Computed values

Within DFT-HSE06, Bi₂YNaO₆ in R3 is found to have a volume of 14.9 Å³/atom. Within DFT-HSE06, Zn₂SnBe₂Te₅ in Imm2 is found to have a volume of 28.2 Å³/atom. RuVTiC in P-3m1 was studied in DFT-PBEsol, where its volume equals 11.7 Å³/atom. Within Hartree-Fock, Hg2ZnSe3 in Cm is found to have a volume of 29.3 Å³/atom. InAlGaB₂N₅ in Cm (under biaxial strain of -1.6% in the (001) plane) was studied in PET-OMat-S (machine-learned potential), where its volume equals 9.4 Å³/atom. Within DFT-r2SCAN, CuCsSe in Cmcm (under uniaxial strain of +1.2% in the [100] direction) is found to have a volume of 37.0 Å³/atom. Within DFT-PBEsol, Zn₂CdSe₃ in Imm2 is found to have a volume of 24.1 Å³/atom. Pt₆TiZn in P4/mmm was studied in r2SCAN-L, where its volume equals 15.2 Å³/atom. In the lab, CuAl2 (I4/mcm) shows a volume of 14.96 Å³/atom (diffraction). Within EAM (force field), C16 CuAl₂ is found to have a volume of 14.7 Å³/atom. Zn₃Cd₂S₃Se₂ in Imm2 (under biaxial strain of +2% in the (010) plane) was studied in DFT (LDA), where its volume equals 22.6 Å³/atom. Within DFT-PBEsol, Sr₃OSe₂ in P-3m1 is found to have a volume of 24.8 Å³/atom. Within PET-OMat-S (machine-learned potential), Sr₄GeS₅ in I4 (under 2 GPa) is found to have a volume of 25.8 Å³/atom. In2Al2P3As in R3m was studied in GFN1-xTB (tight binding), where its volume equals 24.0 Å³/atom. Within DFT-r2SCAN, HfNbMo2C4 in Cmmm is found to have a volume of 11.0 Å³/atom. AgMgCuS2 in Pccm (at 1.5 GPa) was studied in PET-OMAD-S (machine-learned potential), where its volume equals 18.4 Å³/atom. BeLi₂Si in F-43m was studied in SCAN, where its volume equals 11.8 Å³/atom.